DFT results

formula & symmetry & theory & result & measured \\
\hline
MoRu$_7$ & P$\bar{6}$m2, No. 187 & DFT-r2SCAN & shear modulus 196 GPa; Young's modulus 490 GPa & - \\
Ti5NbC3 & C2/m & DFT-PBEsol & shear modulus 115 GPa; Young's modulus 292 GPa & - \\
W & Im-3m & DFT-r2SCAN & volume 15.9 Å³ per atom & volume 15.85 Å³/atom (298 K, diffraction) \\
schafarzikite-type ZnSb$_2$O$_4$ & - & r2SCAN+rVV10 & volume 15.2 Å³ per atom & volume 15.28 Å³/atom (diffraction) \\